First-principles data

At the PBEsol level, Ni substituting for Ir (next to 10 Ir and 2 Mn) in MnIr8 (I4/mmm) (1 in 24) shows a unit cell dimension a of 8.044 Å, a lattice parameter c of 3.794 Å, a ⟨d$_{NN}$⟩ (dopant site, 12-fold coordination) of 2.677 Å and a change in average atomic volume of -0.776 %.
According to r2SCAN, a Ra atom occupying a La lattice site (6-fold site) in monoclinic La$_{3}$AgO$_{6}$ (P2/m) (1/12 substitution) has a unit cell dimension a of 3.993 Å, a b-axis length of 5.785 Å, a lattice parameter c of 7.051 Å, a ⟨d$_{NN}$⟩ (dopant site, 6-fold coordination) of 2.639 Å and a change in average atomic volume of 2.284 %.
At the r2SCAN level, a Si atom occupying a P lattice site in cubic Ag$_{3}$PSe$_{4}$ (P$\bar{4}$3n) (1/4 substitution) shows a unit cell dimension a of 7.246 Å, a ⟨d$_{NN}$⟩ (dopant site, 4-fold coordination) of 2.272 Å and a change in average atomic volume of -0.522 %.
At the r2SCAN level, a Cd atom occupying a Na lattice site (site 1 of 2) in orthorhombic Na$_{2}$NiGaF$_{7}$ (Imma) (1/8 substitution) (remark: not the ground state) shows a unit cell dimension a of 7.182 Å, a b-axis length of 10.18 Å, a lattice parameter c of 7.484 Å, a ⟨d$_{NN}$⟩ (dopant site, 8-fold coordination) of 2.624 Å and a change in average atomic volume of 2.002 %.
According to r²SCAN+rVV10, an In atom occupying a Se lattice site in monoclinic PdSe$_{2}$O$_{5}$ (C2/c) (1/8 substitution) has a unit cell dimension a of 11.68 Å, a b-axis length of 5.559 Å, a lattice parameter c of 7.028 Å, a ⟨d$_{NN}$⟩ (dopant site, 3-fold coordination) of 2.126 Å and a change in average atomic volume of -5.665 %.
According to r2SCAN, monoclinic ZrSbSe (C2/m) has a unit cell dimension a of 6.822 Å, a b-axis length of 13.11 Å and a lattice parameter c of 3.822 Å.
According to r2SCAN, Au3Ag (P63/mmc) has a unit cell dimension a of 5.772 Å and a lattice parameter c of 4.863 Å.
According to r2SCAN, orthorhombic Sr$_{3}$Al$_{2}$Si$_{2}$ (Immm) has a unit cell dimension a of 4.205 Å, a b-axis length of 4.855 Å and a lattice parameter c of 19.18 Å. Experiment gives it a = 4.07, b = 4.825, c = 18.991 Å (diffraction, on the paper's own axes).